PbSi$_4$C (Imm2, #44) by HISS => DOS near E$_F$ (about ±0.2 eV) 0.225 states/eV per atom
Rh$_3$Pd (I4/mmm, #139) by DFT (r2SCAN) => ρλ perpendicular to the c-axis 4.220 10⁻¹⁶ Ω m², ρ$_0$ × λ (∥ c) 5.957 10⁻¹⁶ Ω m²
TaMo5 (Cmmm), at 15 GPa by hybrid DFT (HSE06) => wavenumber of the lowest-lying optical phonon at the Brillouin zone centre (negative if imaginary) 176.6 1/cm
NaSnAs (P6$_3$mc, #186) by PBEsol+D3 => calculated smallest valence-to-conduction band gap at the same k-point 0.555 eV; vs measured: smallest direct gap = 0.76 eV (powder, diffuse reflectance)
CaZnAl (P-62m, #189) by r²SCAN+SOC => ΔH$_f$ -0.30 eV per atom
LiCuC$_2$ (P4/mmm, #123) by vdW-DF3-opt2 => average volume per atom 13.4 Å^3/atom
Sr$_2$AuAs (Fm-3m, #225) by r²SCAN+D3(BJ) => average volume per atom 27.0 Å^3/atom
Mg4AgAl (I422) by DFT-LDA => average volume per atom 19.8 Å^3/atom